Simulation summary

scrutinyite-type SnO2, Sb dopant on a Sn site, substitution level 1/8 | BLYP | calculated widest gap near the Fermi level: 0.562 eV | calculated gap between filled and empty levels: 0.000 eV; vs expt.: SnO2 (Pbcn): band gap = 3.74 eV (film, optical transmission)
ZrSn3Se8 (P-3m1), sheet, 2 layers | optB88-vdW | cleavage energy: 0.38 J/m2
cadmium manganese chloride CdMnCl4 (C2/m, No. 12) | rev-vdW-DF2 (remark: doubtful) | hole mass (harmonic mean over directions): 1.633 m_e
zirconium molybdenum sulfide ZrMoS4 (P-6m2, No. 187), Se dopant on a S site (next to 3 Mo), substitution level 1/16 | PET-OMAD-S (machine-learned potential) (remark: doubtful: it includes the strain energy of another functional's geometry) | substitution energy: 0.20 eV
(11-20) GaAl4As4Sb surface (R3m, No. 160), 8.2-Å-thick slab | DFT (PBEsol) | surface energy: 0.70 J/m2
GeCrTe3, neutral Te on the Cr site in a sheet, supercell size: 30 atoms | DFT (PBEsol) | work function: 4.50 eV
PbSnI6 (R3), sheet, 1 layer | MACE-MPA-0+D3(BJ) (machine-learned potential) | formation energy: -0.71 eV/atom
ordered AlAs0.75P0.25 (P-43m, No. 215) | DFT (PBEsol) (remark: doubtful) | mean electronic relative permittivity: 9.226 | long-wavelength refractive index (mean over directions): 3.038
(11-20) ordered AlP0.4As0.6 surface (R3m, No. 160), 4.0-Å-thick slab | r2SCAN meta-GGA | ionization energy: 6.09 eV
yttrium scandium indium nitride YSc3InN5 (I4mm, No. 107) | r2SCAN meta-GGA | volume: 12.4 Å³/atom
MgAl intermetallic (P2/m, No. 10), (0 0 1)-oriented surface, 15.1-Å-thick slab | DFT (PBEsol) | work function: 3.75 eV
GeSi5N8 (Pm), neutral Ge-on-N antisite (site 6 of 8), 28-atom cell | DFT (PBE) (remark: doubtful) | net spin moment of the cell: 0.500 μB | largest spin moment on one atom: 0.055 μB
ScBiO2S (P-6m2), neutral Sc vacancy, 30-atom cell, from the pure elements | DFT-LDA (remark: doubtful: it includes the strain energy of another functional's geometry) | formation energy: 10.66 eV
Hf2Ti4SiGeO16 (I222) | DFT (PBEsol) | volume: 11.5 Å³/atom
L12 Ag3In | r2SCAN meta-GGA (remark: doubtful) | density of states within about 0.4 eV of the Fermi level: 0.312 states/eV per atom
vanadium tantalum carbide VTaC2 (P-6, No. 174) | r2SCAN+rVV10 | formation energy: -0.09 eV/atom
Pd3Pt5 intermetallic (I4/mmm, No. 139) | PET-OMat-S (machine-learned potential) | volume: 15.4 Å³/atom
BN (P-6m2, No. 187), 2D slab, thickness of 2 layers | rev-vdW-DF2 (remark: doubtful: differences from other cells or methods may come from unequal k-meshes, smearings or other settings) | electron affinity: 1.66 eV; vs expt.: BN (cubic, F-43m): electron affinity = -0.3 eV
HfTi4N5 (Immm) | SevenNet-0 (machine-learned potential) | lowest optical phonon at the zone centre (negative if imaginary): 111.6 cm⁻¹
(1 1 0) thortveitite-type In2Ge2O7 surface (C2/m, No. 12), 5.2-Å-thick slab | DFT (PBEsol) | electron affinity: 5.82 eV
YSeH (P-6m2, No. 187) | HSE06 hybrid DFT | calculated widest gap near the Fermi level: 2.337 eV | calculated gap between filled and empty levels: 2.337 eV
MnNiTe2 (R3m) | rev-vdW-DF2 | density of states within about 0.2 eV of the Fermi level: 0.474 states/eV per atom | mean Fermi velocity: 4.183 10⁵ m/s | spin polarisation near the Fermi level: 32.67 % | largest spin moment on one atom: 3.244 μB
magnesium zinc oxide Mg5ZnO6 (C2/m, No. 12), In dopant on a Mg site (site 3 of 3), substitution level 1/10 | DFT (PBEsol) | substitution energy: 5.13 eV
ordered Ge0.25Si0.75 (P-4m2, No. 115), neutral O at an interstitial site, in the germanium-rich limit, using a cell of 32 atoms | MACE-MPA-0 (machine-learned potential) (remark: doubtful) | formation energy: -2.60 eV